compound	symmetry	system	experiment	method	remark	result
C15 NaPt2	Fd-3m	-	-	DFT (PBEsol)	-	modulus of rigidity (Hill average) 77.59 GPa; E_VRH 196.8 GPa; C11 219.8 GPa; C12 102.7 GPa; C44 93.68 GPa; ν_VRH 0.269
rock-salt GaAs	Fm-3m	-	GaAs (F-43m): shear modulus 46.6 GPa, longitudinal speed of sound 5.24 km/s, transverse speed of sound 3.35 km/s (300 K); GaAs (sphalerite, F-43m): Poisson's ratio 0.29; GaAs (zincblende, F-43m): Young's modulus 120.4 GPa (isotropic polycrystal average)	GFN1-xTB (tight binding)	-	modulus of rigidity (Hill average) 20.75 GPa; E_VRH 56.51 GPa; energy difference ΔE with respect to the zincblende phase 213.9 meV per atom; ν_VRH 0.362; longitudinal sound velocity vl (polycrystalline) 3.956 km s⁻¹; vt (polycrystal) 1.842 km s⁻¹
trigonal lithium indium disulfide	P3m1	-	-	PET-MAD-S 1.6 (machine-learned potential)	-	modulus of rigidity (Hill average) 15.52 GPa; E_VRH 40.88 GPa; C11 70.86 GPa; C12 35.25 GPa; C13 19.56 GPa; C33 53.11 GPa
cubic strontium titanium trioxide	-	-	shear modulus 116.78 GPa (perovskite, 298 K, Hill average of single-crystal elastic constants, ultrasonic pulse), Young's modulus 285 GPa, C11 318.1 GPa (cubic, single crystal), C12 102.7 GPa (single crystal, 300 K), C44 121.5 GPa (cubic, single crystal, 298 K, adiabatic)	DFT (r2SCAN)	-	modulus of rigidity (Hill average) 122.3 GPa; E_VRH 301.8 GPa; C11 352.2 GPa; C12 107.9 GPa; C44 122.3 GPa
YGa2AlN4	P2/m	-	-	r²SCAN+rVV10	-	modulus of rigidity (Hill average) 111.5 GPa; E_VRH 279.7 GPa; ν_VRH 0.254; longitudinal sound velocity vl (polycrystalline) 7.417 km s⁻¹; vt (polycrystal) 4.260 km s⁻¹
trigonal Cr2Si	P-3m1	-	-	PET-OMat-S (machine-learned potential)	-	modulus of rigidity (Hill average) 70.19 GPa; E_VRH 182.2 GPa; C11 286.5 GPa; C12 123.6 GPa; C13 69.27 GPa; C33 264.7 GPa
monoclinic CrCoSb4	P2/m	-	-	PET-OMat-S (machine-learned potential)	-	modulus of rigidity (Hill average) 45.60 GPa; E_VRH 108.4 GPa; ν_VRH 0.188; longitudinal sound velocity vl (polycrystalline) 3.914 km s⁻¹; vt (polycrystal) 2.426 km s⁻¹; Debye temperature (elastic) 287.0 K
tetragonal GeSi2	I-4m2	-	-	GFN1-xTB (tight binding)	-	modulus of rigidity (Hill average) 41.50 GPa; E_VRH 106.2 GPa; C11 141.3 GPa; C12 39.25 GPa; C13 59.87 GPa; C33 120.3 GPa
tetragonal TaRuCoIn	P4mm	-	-	PET-OMat-S (machine-learned potential)	-	modulus of rigidity (Hill average) 69.87 GPa; E_VRH 183.9 GPa; C11 274.4 GPa; C12 142.6 GPa; C13 129.2 GPa; C33 187.9 GPa
wurtzite zinc telluride	-	-	ZnTe (F-43m): shear modulus 23.5 GPa, Young's modulus 61.1 GPa	PET-MAD-S 1.6+D3(BJ) (machine-learned potential)	-	modulus of rigidity (Hill average) 24.22 GPa; E_VRH 62.48 GPa; C11 84.39 GPa; C12 35.92 GPa; C13 26.72 GPa; C33 98.68 GPa
monoclinic PdCo3Ge4	Pm	-	-	PET-OMat-S (machine-learned potential)	-	modulus of rigidity (Hill average) 57.76 GPa; E_VRH 152.9 GPa; ν_VRH 0.324; longitudinal sound velocity vl (polycrystalline) 5.125 km s⁻¹; vt (polycrystal) 2.615 km s⁻¹; Debye temperature (elastic) 361.1 K
cubic gold	Fm-3m	-	shear modulus 28.5 GPa (fcc), Young's modulus 79 GPa, C11 186 GPa (fcc), C12 163.1 GPa (single crystal, 300 K, adiabatic), C44 42 GPa (fcc, 298 K), Poisson's ratio 0.42 (hard drawn)	SevenNet-l3i5 (machine-learned potential)	-	modulus of rigidity (Hill average) 9.85 GPa; E_VRH 28.87 GPa; C11 154.2 GPa; C12 131.5 GPa; C44 8.96 GPa; ν_VRH 0.465
orthorhombic NbW2MoSe8	Pmm2	-	-	GFN1-xTB (tight binding)	-	modulus of rigidity (Hill average) 29.71 GPa; E_VRH 74.84 GPa
orthorhombic RhAuGe2	Pmn21	-	-	PET-OMAD-S (machine-learned potential)	-	modulus of rigidity (Hill average) 44.67 GPa; E_VRH 121.3 GPa
wurtzite beryllium selenide	P63mc	-	-	GFN1-xTB (tight binding)	-	modulus of rigidity (Hill average) 69.36 GPa; E_VRH 165.0 GPa; energy difference ΔE with respect to the zincblende phase 9.85 meV per atom; ν_VRH 0.190; longitudinal sound velocity vl (polycrystalline) 6.500 km s⁻¹; vt (polycrystal) 4.022 km s⁻¹
CdGe2I6	P-3m1	-	-	rVV10	-	modulus of rigidity (Hill average) 9.26 GPa; E_VRH 24.04 GPa; C11 39.66 GPa; C12 14.57 GPa; C13 11.05 GPa
monoclinic In2Hf2O7	C2/m	-	-	SevenNet-l3i5 (machine-learned potential)	doubtful: the cell is unstable against strain in DFT	modulus of rigidity (Hill average) 28.72 GPa; E_VRH 79.07 GPa; ν_VRH 0.376; longitudinal sound velocity vl (polycrystalline) 4.629 km s⁻¹; vt (polycrystal) 2.061 km s⁻¹; Debye temperature (elastic) 277.1 K
B4Al2Sb2PN3	Pm	-	-	MACE-MPA-0 (machine-learned potential)	-	modulus of rigidity (Hill average) 24.33 GPa; E_VRH 62.36 GPa
monoclinic dicopper tin trisulfide	Cm	Cm ordered phase	Cu2SnS3 (phase not stated): longitudinal speed of sound 4.95 km/s (298 K, ultrasonic)	SevenNet-l3i5 (machine-learned potential)	-	modulus of rigidity (Hill average) 17.08 GPa; E_VRH 47.15 GPa; maximum phonon frequency at Γ (simulation cell) 306.1 cm^-1; ΔE vs. Cc order 50.64 meV per atom; ν_VRH 0.380; longitudinal sound velocity vl (polycrystalline) 4.388 km s⁻¹
tetragonal SnSiO4	P-421m	-	-	SevenNet-l3i5 (machine-learned potential)	-	modulus of rigidity (Hill average) 121.8 GPa; E_VRH 306.2 GPa; C11 271.3 GPa; C12 138.3 GPa; C13 159.2 GPa; C33 523.7 GPa
monoclinic Zn10SSe8Te	Cm	-	-	PET-MAD-S 1.6 (machine-learned potential)	-	modulus of rigidity (Hill average) 29.69 GPa; E_VRH 76.48 GPa; ν_VRH 0.288; longitudinal sound velocity vl (polycrystalline) 4.364 km s⁻¹; vt (polycrystal) 2.382 km s⁻¹; Debye temperature (elastic) 278.4 K
cubic potassium trichlorocadmate	Pm-3m	-	-	PW91	-	modulus of rigidity (Hill average) 12.56 GPa; E_VRH 33.20 GPa; C11 56.62 GPa; C12 18.18 GPa; C44 9.39 GPa
tetragonal Lu3InN4	I4/mmm	-	-	DFT (PBEsol)	-	modulus of rigidity (Hill average) 129.1 GPa; E_VRH 313.0 GPa; C11 354.2 GPa; C12 90.05 GPa; C13 102.1 GPa
ScBiFe2O6	R3	-	-	PET-OMat-S (machine-learned potential)	-	modulus of rigidity (Hill average) 58.14 GPa; E_VRH 152.9 GPa; C11 262.9 GPa; C12 121.4 GPa; C13 82.02 GPa; C33 178.1 GPa